First-principles data

Br₂ClILi₄ (I4̄, #82) by vdW-DF-cx => G_VRH 5.00 GPa, aggregate Young's modulus Y (VRH) 13.74 GPa, maximum zone-centre phonon frequency ω_max of the modelled cell 385.6 cm-1, mixing energy relative to Li₂ClBr and Li₂IBr in the I4̄2d structure 6.435 meV atom⁻¹, ν_H 0.374, polycrystalline P-wave velocity 3.015 km s⁻¹
Ag₃AuNi₂ (P4/mmm, #123) by MACE-MPA-0 (machine-learned potential) => G_VRH 36.77 GPa, aggregate Young's modulus Y (VRH) 99.33 GPa, second-order elastic constant C11 181.0 GPa, second-order elastic constant C12 64.71 GPa, second-order elastic constant C13 96.20 GPa, second-order elastic constant C33 125.9 GPa
BeHg₃Mg₂Se₃Te₃ (Cm, #8) by PBEsol => G_VRH 15.61 GPa, aggregate Young's modulus Y (VRH) 41.90 GPa, ν_H 0.342, polycrystalline P-wave velocity 3.233 km s⁻¹, v_t (polycrystal) 1.583 km s⁻¹
As₂Nb₅P₄Ta (Imm2, #44) by PBEsol => G_VRH 109.6 GPa, aggregate Young's modulus Y (VRH) 277.2 GPa, ν_H 0.264, polycrystalline P-wave velocity 6.575 km s⁻¹, v_t (polycrystal) 3.721 km s⁻¹, Debye temperature derived from elastic moduli 488.3 K
Fe₄NbSb₄V₃ (P4̄3m, #215) by PET-OMat-S (machine-learned potential) => G_VRH 63.90 GPa, aggregate Young's modulus Y (VRH) 165.6 GPa, maximum zone-centre phonon frequency ω_max of the modelled cell 335.1 cm-1, mixing energy relative to NbFeSb and VFeSb in the F4̄3m structure 8.494 meV atom⁻¹, ν_H 0.296, polycrystalline P-wave velocity 5.263 km s⁻¹
IO₅Sr₂ (C2, #5) by SevenNet-0 (machine-learned potential) => G_VRH 22.34 GPa, aggregate Young's modulus Y (VRH) 59.50 GPa, ν_H 0.332, polycrystalline P-wave velocity 4.584 km s⁻¹, v_t (polycrystal) 2.301 km s⁻¹, Debye temperature derived from elastic moduli 289.0 K
Ba₂Ga₂O₅ (C2/m, #12) by PBEsol => G_VRH 48.15 GPa, aggregate Young's modulus Y (VRH) 124.3 GPa, ν_H 0.291, polycrystalline P-wave velocity 5.151 km s⁻¹, v_t (polycrystal) 2.794 km s⁻¹
Cd₂SeTe₃Zn₂ (Pmm2, #25) by PET-OMat-S (machine-learned potential) => G_VRH 17.90 GPa, aggregate Young's modulus Y (VRH) 46.79 GPa, ν_H 0.307, polycrystalline P-wave velocity 3.438 km s⁻¹, v_t (polycrystal) 1.814 km s⁻¹, Debye temperature derived from elastic moduli 191.8 K
BaCa₂O₃ (Immm, #71) by rigid-ion Morse (force field) => G_VRH 34.79 GPa, aggregate Young's modulus Y (VRH) 90.57 GPa, ν_H 0.302, polycrystalline P-wave velocity 5.316 km s⁻¹, v_t (polycrystal) 2.833 km s⁻¹, Debye temperature derived from elastic moduli 366.9 K
AgCaLaSe₃ (P2₁/m, #11) by PET-OMat-S (machine-learned potential) => G_VRH 23.73 GPa, aggregate Young's modulus Y (VRH) 60.75 GPa, ν_H 0.280, polycrystalline P-wave velocity 3.770 km s⁻¹, v_t (polycrystal) 2.084 km s⁻¹, Debye temperature derived from elastic moduli 231.8 K
Cu₂MgSe₃SnTe (Cm, #8) by MACE-MPA-0 (machine-learned potential) => G_VRH 16.66 GPa, aggregate Young's modulus Y (VRH) 44.76 GPa, ν_H 0.343, polycrystalline P-wave velocity 3.718 km s⁻¹, v_t (polycrystal) 1.817 km s⁻¹, Debye temperature derived from elastic moduli 204.9 K
La₂NScSn (P4/mmm, #123) by PET-OMAD-S (machine-learned potential) => G_VRH 32.62 GPa, aggregate Young's modulus Y (VRH) 85.61 GPa, second-order elastic constant C11 143.8 GPa, second-order elastic constant C12 30.07 GPa, second-order elastic constant C13 43.38 GPa, second-order elastic constant C33 166.4 GPa
C₇Mo₂Si₂Ti₃ (R3m, #160) by PBEsol => G_VRH 49.12 GPa, aggregate Young's modulus Y (VRH) 136.2 GPa, second-order elastic constant C11 305.4 GPa, second-order elastic constant C12 137.4 GPa, second-order elastic constant C13 143.4 GPa, second-order elastic constant C33 350.4 GPa
GaO₇Si₂Y (C2, #5) by r2SCAN => G_VRH 70.91 GPa, aggregate Young's modulus Y (VRH) 185.7 GPa, maximum zone-centre phonon frequency ω_max of the modelled cell 1019 cm-1, mixing energy relative to Y₂Si₂O₇ and Ga₂Si₂O₇ in the C2/m structure 8.535 meV atom⁻¹, ν_H 0.309, polycrystalline P-wave velocity 7.693 km s⁻¹
HgMg₃Se₃Te (P3m1, #156) by PET-OMat-S (machine-learned potential) => G_VRH 13.53 GPa, aggregate Young's modulus Y (VRH) 36.54 GPa, second-order elastic constant C11 61.64 GPa, second-order elastic constant C12 32.86 GPa, second-order elastic constant C13 30.52 GPa, second-order elastic constant C33 55.08 GPa
Cu₂HgSSiTe₃ (Cm, #8) by PBEsol => G_VRH 23.82 GPa, aggregate Young's modulus Y (VRH) 63.11 GPa, maximum zone-centre phonon frequency ω_max of the modelled cell 435.6 cm-1, ν_H 0.325, polycrystalline P-wave velocity 3.782 km s⁻¹, v_t (polycrystal) 1.928 km s⁻¹
FeLiO₆Zr₂ (R3, #146) by PBEsol => G_VRH 56.11 GPa, aggregate Young's modulus Y (VRH) 147.8 GPa, second-order elastic constant C11 245.8 GPa, second-order elastic constant C12 121.3 GPa, second-order elastic constant C13 72.06 GPa, second-order elastic constant C33 203.9 GPa
CdHg2Se2Te (Imm2) by r2SCAN => G_VRH 13.81 GPa, aggregate Young's modulus Y (VRH) 37.69 GPa, ν_H 0.365, polycrystalline P-wave velocity 3.028 km s⁻¹, v_t (polycrystal) 1.398 km s⁻¹, Debye temperature derived from elastic moduli 148.8 K
Cs₂I₄Se (I4/mmm, #139) by PET-MAD-S 1.6 (machine-learned potential) => G_VRH 4.73 GPa, aggregate Young's modulus Y (VRH) 11.80 GPa, second-order elastic constant C11 12.67 GPa, second-order elastic constant C12 4.40 GPa, second-order elastic constant C13 5.81 GPa, second-order elastic constant C33 12.58 GPa
YScIn2N4 (I-4m2) by SevenNet-l3i5 (machine-learned potential) => G_VRH 83.58 GPa, aggregate Young's modulus Y (VRH) 214.7 GPa, second-order elastic constant C11 254.4 GPa, second-order elastic constant C12 99.12 GPa, second-order elastic constant C13 125.0 GPa, second-order elastic constant C33 297.4 GPa
O₄VY (I4₁/amd, #141) by PBEsol => G_VRH 50.71 GPa, aggregate Young's modulus Y (VRH) 135.6 GPa, second-order elastic constant C11 248.2 GPa, second-order elastic constant C12 50.75 GPa, second-order elastic constant C13 87.22 GPa, second-order elastic constant C33 316.1 GPa [experiment: Young's modulus = 133 GPa, C11 = 244.5 GPa (zircon, 300 K, ultrasonic), C12 = 48.9 GPa, C13 = 81.2 GPa, C33 = 313.7 GPa (zircon, 300 K, ultrasonic)]
BaGaInPd (R3m, #160) by PET-MAD-S 1.6 (machine-learned potential) => G_VRH 21.33 GPa, aggregate Young's modulus Y (VRH) 56.40 GPa, second-order elastic constant C11 92.85 GPa, second-order elastic constant C12 50.16 GPa, second-order elastic constant C13 34.79 GPa, second-order elastic constant C33 64.90 GPa
Ga₅HfSc₂ (I4mm, #107) by PET-OMat-S (machine-learned potential) => G_VRH 24.79 GPa, aggregate Young's modulus Y (VRH) 67.78 GPa, second-order elastic constant C11 115.4 GPa, second-order elastic constant C12 69.15 GPa, second-order elastic constant C13 64.17 GPa, second-order elastic constant C33 139.6 GPa
VW2N3 (R32) by PET-MAD-S 1.6 (machine-learned potential) => G_VRH 149.5 GPa, aggregate Young's modulus Y (VRH) 389.6 GPa, second-order elastic constant C11 529.9 GPa, second-order elastic constant C12 224.2 GPa, second-order elastic constant C13 201.8 GPa, second-order elastic constant C33 655.0 GPa